First-principles data

| formula | symmetry | functional | result | measured |
|---|---|---|---|---|
| Cs4K2CuSi2O8 | P42/mnm, tetragonal | r2SCAN+U | electrons per atom (filled shells, Cs 5p) 5.9; band centre from the valence band top (filled shells, Cs 5p) -8.01 eV; electrons per atom (filled shells, K 3p) 6.0; band centre from the valence band top (filled shells, K 3p) -12.64 eV; electrons per atom (filled shells, Cu 3d) 9.3; band centre from the valence band top (filled shells, Cu 3d) -3.70 eV | - |
| Tl2CaHgF6 | P-1, triclinic | DFT-r2SCAN | field gradient Vzz (Tl) -3.07 ×10²¹ V/m²; field gradient's asymmetry (Tl) 0.59; field gradient Vzz (Ca) -0.77 ×10²¹ V/m²; field gradient's asymmetry (Ca) 0.55; quadrupole coupling size (Ca) 0.757 MHz; highest NQR line (Ca) 0.157 MHz | - |
| Ba2MnTaO6 | Pnma, orthorhombic | r2SCAN+U | bulk modulus 142 GPa | - |
| CuAuZn | I4mm | DFT-r2SCAN | mean Bader basin volume (Cu) 11.9 Å³; mean Bader basin volume (Au) 19.2 Å³; mean Bader basin volume (Zn) 11.5 Å³ | - |
| La3Ni2Ga7 | R-3m, rhombohedral | DFT-r2SCAN | plasma frequency 4.07 eV; rms Fermi velocity 5.19 ×10⁵ m/s; resistivity times mean free path 16.2 ×10⁻¹⁶ Ω m²; lowest plasma frequency 3.83 eV; highest plasma frequency 4.19 eV; resistivity times mean free path along best axis 14.9 ×10⁻¹⁶ Ω m² | - |
| LiCrGe2O6 | C2/c | DFT-HSE06 | sizes of the largest moments within atomic spheres (Cr) 2.41 μB | LiCrGe2O6 (P21/c): ordered moment 2.33 μB (for Cr) |
| FeNiPt6 | P4/mmm, tetragonal | DFT-r2SCAN | log moment slope with log volume 0.96; hydrostatic bulk modulus 244 GPa | - |
| Ba2MnPtO6 | P-3m1, trigonal | DFT-HSE06 | calculated least direct gap 3.57 eV; calculated band gap with spin-orbit coupling 3.46 eV | - |